First-principles data

Crystal & Symmetry & Case & Method & Remark & Mean electron effective mass [electron masses] & lab value \\
\hline
Ca$_{2}$FN & P$\bar{3}$m1, trigonal & - & GLLB-SC & - & 0.45 & - \\
Hf3ZrO8 & P-4m2 & +1.2% biaxial strain in the (001) plane & DFT (PBE) & - & 0.99 & - \\
Ge$_{2}$N$_{4}$Si & Pm, monoclinic & - & DFT (PBEsol) & - & 0.33 & - \\
Al5InGa2Sb2As6 & Pm & +2% uniaxial strain along [010] & DFT (PBE) & - & 0.07 & - \\
Al$_{2}$GaN$_{4}$Sc & Cm, monoclinic & [010] axis strained by -4.5%, remaining dimensions unchanged & DFT (PBEsol) & - & 0.31 & - \\
ordered In$_{0.75}$Ga$_{0.25}$Te & P3m1, trigonal & -1% (0001) biaxial strain & TASK & doubtful & 0.16 & - \\
wurtzite InP & P6$_{3}$mc, hexagonal & -1% (11$\bar{2}$0) biaxial strain & PBE+D3 & - & 0.06 & InP (P63mc): electron mass = 0.078 m_e (nanostructure, along c, magneto-photoluminescence up to 29 T) \\
HfSn3O8 & C2/m & - & DFT (PBE) & - & 0.27 & - \\
MoSe$_{3}$TeW & - & two-dimensional (2D) nanosheet, +0.75% in-plane uniaxial strain perpendicular to the shortest lattice vector & RPBE & - & 0.48 & - \\
Br$_{2}$CaIRb & Pmma, orthorhombic & +1.2% [001] uniaxial strain & DFT (LDA) & - & 0.33 & - \\
Mg$_{6}$S$_{3}$SeTe$_{2}$ & P3m1, trigonal & - & DFT (PBE) & - & 0.23 & - \\
AuBr & - & two-dimensional (2D) nanosheet & DFT (LDA) & - & 1.78 & - \\
AlInN$_{6}$Y$_{4}$ & P3m1, trigonal & - & DFT (PBEsol) & - & 0.29 & - \\
ordered ZnS$_{0.75}$Se$_{0.25}$ & Pm, monoclinic & - & DFT (PBEsol) & - & 0.15 & - \\
GaAl7P8 & Pm & +2% uniaxial strain along [010], other dimensions held & DFT (LDA) & - & 0.30 & - \\
Ba$_{2}$O$_{9}$SrTi$_{3}$ & Cmmm, orthorhombic & at 20 gigapascals & AM05+U & - & 0.55 & - \\